How well do first-principles methods describe DyFe4Cu3O12 (Im-3)?

### Lattice constant a
| source | value | notes |
|---|---|---|
| GGA-PBEsol | 7.087 Å | calculated |
| expt. | 7.314 Å | 300 K, diffraction |